Benchmark for Hg2PO3F (Ibam)

Volume
- calculated, DFT (r2SCAN): 17.77 Å³/atom
- calculated, r2SCAN+rVV10: 17.28 Å³/atom
- experiment: 17.48 Å³/atom (298 K, diffraction)